{"formula": "Be2 Dy3 Ni7", "sg": "R-3m", "xc": "DFT (r2SCAN)", "ΔHf [eV/atom]": -0.5}
{"formula": "La1 Pa1 S4", "sg": "R-3m", "xc": "perturbation theory (r2SCAN)", "electronic dielectric constant supplied to AMSET": 8.7}
{"formula": "Tl2Nb3Se6", "sg": "R32", "xc": "DFT (r2SCAN)", "incompressibility [GPa]": 54}
{"formula": "Al1 N1", "sg": "F-43m", "xc": "r2SCAN+rVV10", "mass density [g/cm^3]": 3.27, "decomposition energy ΔEd (compound minus competing phases) [meV atom⁻¹]": 25, "cohesive energy of the solid [eV/atom]": 5.92, "expt.": "Al1 N1 (wurtzite, P63mc): density = 3.26 g/cm³ (300 K), cohesive energy = 5.83 eV per atom"}
{"formula": "Ag2 Cd1 Ge1 S4", "sg": "Pmn21", "case": "temperature: 300", "xc": "hybrid DFT (HSE06)", "largest eigenvalue of the κl tensor at 300 K (HSE06 + BTE) [W/m·K]": 1.29, "isotopically pure mean κL at 300 K (HSE06, BTE) [W/m·K]": 1.17, "Γ_4ph/Γ_total of heat-carrying modes (300 K, BTE, HSE06) [%]": 24.0, "κ-weighted median phonon MFP (HSE06, BTE, 300 K) [nm]": 66.4, "lattice contribution to the a-axis thermal conductivity at 300 K (HSE06 + BTE) [W/m·K]": 1.29, "BTE-calculated LTC along the b axis at 300 K using HSE06 [W/m·K]": 0.99}
{"formula": "C3 Nb2 Y2", "sg": "C2/m", "xc": "DFT (r2SCAN)", "ΔHf [eV/atom]": -0.6}
{"formula": "CaCu5-type SrCu5", "sg": "P6/mmm", "xc": "DFT (r2SCAN)", "phonon-limited resistivity at 300 K along the most conductive direction (r2SCAN, with any spin-orbit correction) [uOhm cm]": 6.81}
{"formula": "Ga5 Pt3 Sc2", "sg": "Cmc21", "xc": "anisotropic Eliashberg theory in r2SCAN", "superconducting transition temperature from anisotropic Eliashberg theory with the r2SCAN functional [K]": 1.3}
{"formula": "3C-SiC", "sg": "F-43m", "xc": "DFT (r2SCAN)", "shear modulus [GPa]": 203, "E [GPa]": 470, "expt.": "shear modulus = 192 GPa (zinc blende (3C, beta), quoted earlier experiment), Young's modulus = 400 GPa (β, ceramic)"}
{"formula": "In1 Rh2 Si1", "sg": "Pmmn", "xc": "DFT (r2SCAN)", "mass density [g/cm^3]": 8.81, "decomposition energy ΔEd (compound minus competing phases) [meV atom⁻¹]": 17, "cohesive energy of the solid [eV/atom]": 5.17, "N(EF) [per eV per atom]": 0.30}
{"formula": "Ba1 Cs4 I5(310) slab", "sg": "I4/m", "xc": "DFT (r2SCAN)", "surface energy γ [J m⁻²]": 0.1}
{"formula": "Fe7GaAl4", "sg": "Cm", "xc": "DFT (r2SCAN)", "ΔHf [eV/atom]": -0.2}